DFT results

Within GGA-PBEsol, Ca2Ag2Al in Immm is found to have a theoretical Eg of 0.00 eV.
Within DFT-LDA, Cu2SnSiS4 in I-42m is found to have a theoretical Eg of 0.35 eV.
YHfNbO6 in P-31c (using the LaHfNbO6 cell parameters) was studied in HSE, where its theoretical Eg equals 5.08 eV.
Within evGW0@PBEsol, BaCaTi2O6 in R3 is found to have a theoretical Eg of 5.84 eV.
Within HSE, DyPtSb in F-43m is found to have a theoretical Eg of 0.00 eV.
Experiment gives SiO2 (quartz, P3121) at ambient pressure a band gap of 9.0 eV (approximate). α-quartz SiO2 (P = 3 GPa) was studied in M06-SX, where its theoretical Eg equals 8.56 eV.
Nb2V3Al in R-3m (under biaxial strain of +2.4% in the (11-20) plane, other dimensions fixed) was studied in HSE12s, where its theoretical Eg equals 0.00 eV.
Al2In2PAsSb2 in Cm (under uniaxial strain of -1.5% in the [100] direction) was studied in GGA-PBEsol, where its theoretical Eg equals 0.00 eV.
When N2 (Pa-3) is measured, the optical gap is 8.5 eV (film, 6 K, VUV absorption). N in P63/mmc was studied in B1WC, where its theoretical Eg equals 8.94 eV.
PdGe in P213 (P = 15 GPa) was studied in HSE12s, where its theoretical Eg equals 0.00 eV.
As measured, BaZrN2 (P4/nmm) at ambient pressure has a band gap of 1.97 eV (polycrystal, optical absorption edge). Within r²SCAN, BaZrN2 in P4/nmm (P = 8 GPa) is found to have a theoretical Eg of 1.37 eV.
Cs3Ga3SbAs2H3 in R3 was studied in PBE0-1/3, where its theoretical Eg equals 2.74 eV.
Within HSE, Mg2CdSc6Hg3 in Cmmm (using the Mg2CdSc6Zn3 cell parameters) is found to have a theoretical Eg of 0.00 eV.
V6SiAs in Pm-3 was studied in HSE, where its theoretical Eg equals 0.00 eV.
Pb5HgS6 in P-3m1 was studied in HSE, where its theoretical Eg equals 0.98 eV.
Cu2CaGeTe4 in I-42m (under biaxial strain of -1.6% in the (100) plane) was studied in HSE03, where its theoretical Eg equals 1.19 eV.
Within r2SCAN+D3(BJ), Hf2Zr2SeS4Te3 in Pm is found to have a theoretical Eg of 0.00 eV.
Within GGA-PBEsol, Al5BN6 in P31m (under uniaxial strain of +1% in the [0001] direction) is found to have a theoretical Eg of 4.46 eV.
Within HSE, Ti4BN3 in R-3m is found to have a theoretical Eg of 0.00 eV.
SrYScTe4 in P2/m was studied in r2SCANh, where its theoretical Eg equals 1.41 eV.
HgZnSe2 in Cm (P = 1 GPa) was studied in GW (G0W0 from HSE06), where its theoretical Eg equals 1.12 eV.
VRu2Si in P4/mmm was studied in GGA-PBEsol, where its theoretical Eg equals 0.00 eV.
When unstrained CdZn5Se6 (alloy, F-43m) is measured, the band gap is 2.43 eV (295 K, free-exciton photoluminescence). Within GGA-PBEsol, CdZn5Se6 in R3m (on the lattice of CdZn5S6) is found to have a theoretical Eg of 1.28 eV.
Within r²SCAN, AlNbO4 in Cmmm (under biaxial strain of -1% in the (100) plane) is found to have a theoretical Eg of 1.80 eV.